{"compound": "Li2CdMn3O8", "space_group": "R-3m, rhombohedral", "system": "+1.5% biaxial strain in the (11-20) plane", "method": "MACE-MPA-0 (machine-learned potential)", "volume [Å³/atom]": 12.1}
{"compound": "ordered In0.5Al1.5O3", "space_group": "R32, rhombohedral", "system": "+2% biaxial strain in the (0001) plane", "method": "DFT-PBEsol", "volume [Å³/atom]": 9.8}
{"compound": "La3Sc", "space_group": "Imm2, orthorhombic", "system": "-1.2% uniaxial strain along [010]", "method": "DFT (r2SCAN)", "volume [Å³/atom]": 34.2}
{"compound": "CoNi3Si8", "space_group": "C2/m, monoclinic", "system": "-0.5% uniaxial strain along [010]", "method": "PET-MAD-S 1.6 (machine-learned potential)", "volume [Å³/atom]": 12.7}
{"compound": "Fe3AlO6", "space_group": "R3, rhombohedral", "system": "-0.8% uniaxial strain along [0001]", "method": "SevenNet-l3i5 (machine-learned potential)", "volume [Å³/atom]": 10.0}
{"compound": "Ta4VCN4", "space_group": "Cm, monoclinic", "method": "PET-MAD-S 1.6 (machine-learned potential)", "volume [Å³/atom]": 10.5}
{"compound": "HgIn2Se4", "space_group": "I-4", "method": "PET-MAD-S 1.6 (machine-learned potential)", "volume [Å³/atom]": 29.4, "expt.": "volume = 28.00 Å³/atom (diffraction)"}
{"compound": "LaLuO3", "space_group": "P3m1, trigonal", "system": "-1.6% uniaxial strain along [0001]", "method": "AM05", "volume [Å³/atom]": 14.0}
{"compound": "RbF", "space_group": "Fm-3m, cubic", "method": "PBE+D4", "volume [Å³/atom]": 23.2, "expt.": "volume = 22.43 Å³/atom (diffraction)"}
{"compound": "MgNiO2", "space_group": "C2/m, monoclinic", "method": "DFT (r2SCAN)", "remark": "not the ground state", "volume [Å³/atom]": 9.1}
{"compound": "ZrTi3VN5", "space_group": "I4mm, tetragonal", "method": "MACE-MPA-0 (machine-learned potential)", "volume [Å³/atom]": 10.1}
{"compound": "BaCaNb2O6", "space_group": "P4/mmm", "method": "SevenNet-l3i5 (machine-learned potential)", "volume [Å³/atom]": 13.8}
{"compound": "ordered SnS1.25Se0.75", "space_group": "P3m1, trigonal", "system": "-4.5% biaxial strain in the (0001) plane", "method": "PBE+D3(BJ)", "volume [Å³/atom]": 22.3}
{"compound": "willemite-II Si3N4", "space_group": "I-43d", "method": "DFT-PBE", "volume [Å³/atom]": 9.8, "expt.": "Si3N4 (P63/m): volume = 10.39 Å³/atom (150 K, diffraction)"}
{"compound": "Ba2BiNbO6", "space_group": "P4/mmm, tetragonal", "system": "at 3 GPa", "method": "PET-MAD-S 1.6 (machine-learned potential)", "volume [Å³/atom]": 15.3}
{"compound": "PbSnTe2", "space_group": "R-3m, rhombohedral", "method": "DFT (LDA)", "volume [Å³/atom]": 31.1}
{"compound": "Nb2RuPt", "space_group": "P4/mmm, tetragonal", "method": "vdW-DF2", "volume [Å³/atom]": 17.5}
{"compound": "CdTiO2S", "space_group": "P4/mmm", "method": "RPBE", "volume [Å³/atom]": 15.3}
{"compound": "ordered ZnS0.5Se0.5", "space_group": "P3m1, trigonal", "system": "+3% uniaxial strain along [11-20]", "method": "AM05", "volume [Å³/atom]": 21.2}
{"compound": "ordered Al0.5Ga0.5As0.5P0.5", "space_group": "Pmm2, orthorhombic", "system": "+1.2% biaxial strain in the (010) plane", "method": "GFN1-xTB (tight binding)", "volume [Å³/atom]": 22.5}
{"compound": "TaGeSi", "space_group": "Fdd2", "method": "MACE-MPA-0 (machine-learned potential)", "volume [Å³/atom]": 15.3}
{"compound": "GeSe", "space_group": "F-43m", "method": "DFT-PBE", "volume [Å³/atom]": 32.1, "expt.": "GeSe (Pnma): volume = 22.57 Å³/atom (diffraction)"}
{"compound": "ordered PtGe0.5Si0.5", "space_group": "Pmma, orthorhombic", "method": "DFT-PBE", "volume [Å³/atom]": 15.6}
{"compound": "LaSbIn2O6", "space_group": "R32, rhombohedral", "method": "DFT-PBEsol", "volume [Å³/atom]": 13.7}
{"compound": "ZrTi2NiSi4", "space_group": "Pm", "method": "PET-OMat-S (machine-learned potential)", "volume [Å³/atom]": 15.7}
{"compound": "Cr3Nb2N5", "space_group": "R-3m, rhombohedral", "system": "at 3 GPa", "method": "MACE-MPA-0 (machine-learned potential)", "volume [Å³/atom]": 9.4}
{"compound": "norsethite BaMgC2O6", "space_group": "R-3m, rhombohedral", "system": "started as R-3m", "method": "DFT (LDA)", "volume [Å³/atom]": 11.5, "expt.": "volume = 12.21 Å³/atom (diffraction)"}
{"compound": "Ga5AlP4As2", "space_group": "P3m1, trigonal", "system": "-0.8% uniaxial strain along [11-20]", "method": "PET-OMat-S (machine-learned potential)", "volume [Å³/atom]": 22.1}
{"compound": "Zn2VAsO7", "space_group": "C2/m, monoclinic", "method": "DFT-PBEsol", "volume [Å³/atom]": 12.0}
{"compound": "TaWMoN3", "space_group": "R3", "system": "+1.5% biaxial strain in the (0001) plane", "method": "DFT (r2SCAN)", "volume [Å³/atom]": 10.6}
{"compound": "SrPb2Si2", "space_group": "P-3m1, trigonal", "method": "SCAN", "volume [Å³/atom]": 29.0}
{"compound": "ordered Sn0.5Ge0.5O", "space_group": "P4/nmm, tetragonal", "system": "+1.5% biaxial strain in the (001) plane", "method": "r2SCAN+rVV10", "volume [Å³/atom]": 15.7}